Simulation summary

formula & space group & system & measured & method & remark & result \\
\hline
orthorhombic praseodymium scandate & - & - & - & G₀W₀@r2SCAN & 4f levels left out & theoretical least direct gap by G0W0, before the exciton 6.87 eV \\
intermetallic NiZnAl4 & I4/mcm, No. 140 & spin-orbit: if heavy & - & r2SCAN with the coupling to phonons & - & Sommerfeld coefficient γ in r2SCAN, with any correction for spin-orbit coupling 6.29 mJ/(mol K²) \\
rock-salt lanthanum monoxide & - & - & - & PBEsol & - & logarithmic mean energy of the phonons that couple 20.6 meV; London penetration depth without defects 37 nm; coherence length without defects 244 nm; spread of the superconducting gap over the Fermi surface 21 %; product of λ and the phonons' mean square energy 360 meV² \\
strontium copper silicide (SrCu3Si2) & C2/m, No. 12 & - & - & r2SCAN & - & bulk modulus 90 GPa \\
MgSiAsP & I212121, No. 24 & - & - & r2SCAN+rVV10 & - & shear modulus 34 GPa; Young's modulus 89 GPa \\
LiLaF4 & I41/a & - & - & r2SCAN & - & volume 13.7 Å³ per atom \\
ferroelectric LiTaO3 & R3c & - & formation enthalpy = -1419.2 kJ/mol (hexagonal, 298 K) & r2SCAN & - & energy of formation -2.95 eV per atom \\
wurtz-kesterite Li2ZnSnS4 & - & temperature: 300, mass of: Li, mass: 63.5 & - & Boltzmann equation in r2SCAN, with Li's mass set to 63.5 & - & mean lattice thermal conductivity at 300 K by the Boltzmann equation in r2SCAN, with one element's mass changed 6.40 W/(m K); lattice thermal conductivity in its best direction at 300 K by the Boltzmann equation in r2SCAN, with one element's mass changed 6.86 W/(m K); lattice thermal conductivity in its worst direction at 300 K by the Boltzmann equation in r2SCAN, with one element's mass changed 5.86 W/(m K); ratio of the best direction's lattice thermal conductivity to the worst's at 300 K by the Boltzmann equation in r2SCAN, with one element's mass changed 1.17; mean lattice thermal conductivity with one isotope of each element at 300 K by the Boltzmann equation in r2SCAN, with one element's mass changed 6.56 W/(m K); mean width of the phonons, as a share of their frequency, at 300 K by the Boltzmann equation in r2SCAN, with one element's mass changed 2.02 % \\
Ca2ScSbO6 & P21/c, No. 14 & - & - & Boltzmann equation in the hybrid HSE06 & - & share of the lattice thermal conductivity that is tunnelling between modes at 300 K by the Boltzmann equation in HSE06 8.08 %; ratio of the best direction's lattice thermal conductivity to the worst's at 300 K by the Boltzmann equation in HSE06 1.09; lattice thermal conductivity in its worst direction at 300 K by the Boltzmann equation in HSE06 6.48 W/(m K); mean width of the phonons, as a share of their frequency, in HSE06 at 300 K 1.9 %; mean lattice thermal conductivity at 300 K by the Boltzmann equation in HSE06 6.70 W/(m K) \\
orthorhombic bismuth tantalate & - & - & - & Boltzmann equation in r2SCAN & - & share of the lattice thermal conductivity that is tunnelling between modes at 300 K by the Boltzmann equation in r2SCAN 16.64 %; ratio of the best direction's lattice thermal conductivity to the worst's at 300 K by the Boltzmann equation in r2SCAN 1.35; lattice thermal conductivity in its worst direction at 300 K by the Boltzmann equation in r2SCAN 3.15 W/(m K); mean width of the phonons, as a share of their frequency, at 300 K by the Boltzmann equation in r2SCAN 2.79 %; mean lattice thermal conductivity at 300 K by the Boltzmann equation in r2SCAN 3.52 W/(m K) \\
zircon-type lutetium arsenate & - & - & - & AMSET without the carriers' screening of phonons (r2SCAN's bands fitted to HSE06's, with spin-orbit coupling) & - & mobility of electrons at 900 K by AMSET 7 cm²/(V s); peak power factor with electrons at 900 K by AMSET 2.1 μW/(cm K²); Seebeck coefficient with 10¹⁹ electrons per cm³ at 900 K by AMSET -316 μV/K; peak figure of merit with electrons at 900 K for an assumed lattice 0.16; mobility of electrons at 900 K by AMSET along the second-best axis 7 cm²/(V s); rate at which polar phonons scatter electrons in the pure crystal at 900 K 523.3 per ps \\
Hf2O(PO4)2 & Cmce & wavelength: 248, thickness: 2000, diameter: 80, bias: 5, gap: HSE06, bands: semilocal & - & a photodiode's simulation (drift-diffusion, with HSE06's gap and AMSET on r2SCAN's bands) & - & quantum efficiency at 248 nm 0.00 %; bandwidth-efficiency product 0.00 GHz \\
intermetallic Hf2TcAl & Fm-3m, No. 225 & - & - & linear response in r2SCAN & - & electron-phonon coupling λ 0.28 \\
Cu2In2SeS3 & C2, No. 5 & - & - & HSE06 & - & lattice thermal conductivity in its best direction at 300 K by the Boltzmann equation in HSE06 7.80 W/(m K) \\
pabstite (BaSnSi3O9) & - & - & refractive index = 1.674 (pabstite, at 589 nm, along c) & HSE06, on the structure from r2SCANh, of the electrons alone, at long wavelengths & - & refractive index in HSE06 1.637; birefringence in HSE06 0.019 \\
Cu2WSe4 & I-42m & - & - & phonons at Γ and the response to a field (r2SCAN+rVV10) & - & static permittivity, as AMSET was given it 7.6; polar phonon's effective energy 26 meV \\
Hg2GeSiP4 & I-4 & - & - & r2SCANh & without LO-TO splitting & top optical phonon 469 cm⁻¹ \\
MnP-type WP & Pnma & - & - & r2SCAN & - & energy of formation -0.39 eV per atom \\
intermetallic Hf2AuAl3(02-21) slab & R-3m, No. 166 & - & - & r2SCAN+rVV10 & - & work function 4.22 eV \\
calcium metasilicate & P21/c, No. 14 & - & CaSiO3 (wollastonite, P-1): thermal conductivity = 4.03 W/(m K) (polycrystal, 298 K, average over crystal orientations) & Boltzmann equation in r2SCAN & - & share of the lattice thermal conductivity that is tunnelling between modes at 300 K by the Boltzmann equation in r2SCAN 32.32 %; ratio of the lattice thermal conductivity in r2SCAN at 300 K in the best direction to that in the worst 1.3; lattice thermal conductivity in r2SCAN at 300 K in the worst direction 1.75 W/(m K); mean width of the phonons, as a share of their frequency, in r2SCAN at 300 K 2.7 %; mean lattice thermal conductivity at 300 K by the Boltzmann equation in r2SCAN 2.05 W/(m K) \\
stannite Cu2CdSiTe4 & - & - & - & DD-r2SCANH with spin-orbit coupling & - & excess of the least direct gap over the band gap by DD-r2SCANH 0.03 eV \\
scandium vanadium oxide (ScVO) & P4/nmm, No. 129 & - & - & r2SCAN & - & phonon-limited resistivity at 300 K along the best direction in r2SCAN, with any correction for spin-orbit coupling 13.96 μΩ cm \\
thulium manganese oxide (TmMn2O5) & Pbam, No. 55 & - & density = 6.9 g/cm³ (X-ray) & r2SCAN & - & density 7.05 g/cm³; energy above competing phases -44 meV/atom \\
erbium cadmium sulfide (Er4CdS7) & Cm, No. 8 & - & - & r2SCAN+rVV10 & - & bulk modulus 86 GPa \\
Tb3As2S(103) slab & Immm, No. 71 & - & - & r2SCAN+rVV10 & - & surface energy 0.91 J/m² \\
Zr3GaN & Cmcm & - & - & r2SCAN & - & net moment 0.00 μB per atom \\
magnesium titanium nitride (MgTi4N2) & Cmcm, No. 63 & - & - & r2SCAN & the magnetic order is undecided & largest atomic moment 0.25 μB; magnetisation 0.00 T; size of the spin polarisation at Fermi level 0.00 %; lead of parallel spins over the best other order -4 meV per magnetic atom \\
Hf3CSb & Cmcm, No. 63 & - & - & r2SCAN with the coupling to phonons & - & Sommerfeld coefficient γ in r2SCAN 6.24 mJ/(mol K²) \\
rock-salt nickel(II) oxide & - & - & bulk modulus = 185 GPa (from the lattice parameter under pressure) & r2SCAN+U, Reuss's bound at 300 K & - & Reuss bulk modulus at 300 K by r2SCAN+U 202.5 GPa \\
magnesium aluminum telluride (MgAl2Te4) & I-4, No. 82 & - & - & r2SCAN & - & density 4.24 g/cm³; energy above competing phases -12 meV/atom; cohesive energy 3.28 eV/atom \\
samarium platinum germanide (SmPtGe) & Pnma, No. 62 & - & - & isotropic Eliashberg theory in r2SCAN & - & superconducting temperature by isotropic Eliashberg theory in r2SCAN 1.8 K \\
tetratin triphosphide & R-3m, No. 166 & - & - & r2SCAN+rVV10 & - & net moment 0.00 μB per atom \\